Computed values

Task: estimate the PET-OMAD-S (machine-learned potential) result for ZrTi3Si4 (space group Pm) (remark: without LO-TO splitting).
Answer: highest zone-center phonon frequency 444 cm-1

Q: What does PBE+D3(BJ) give for magnesium tin nitride (MgSnN2) (space group P3m1, no. 156) (remark: without LO-TO splitting)?
A: The highest zone-center phonon frequency is 653 cm-1.

Task: estimate the PET-OMat-S (machine-learned potential) result for HfCrN2 (space group P-3m1, no. 164) (remark: without LO-TO splitting).
Answer: highest zone-center phonon frequency 516 cm-1

Task: estimate the DFT (LDA) result for YTiO3 (space group R3c, no. 161) (remark: without LO-TO splitting).
Answer: highest zone-center phonon frequency 582 cm-1
Experimentally, YTiO3 (Pnma) has a highest zone-centre phonon of 650 cm⁻¹ (single crystal, 80 K, polarized Raman scattering).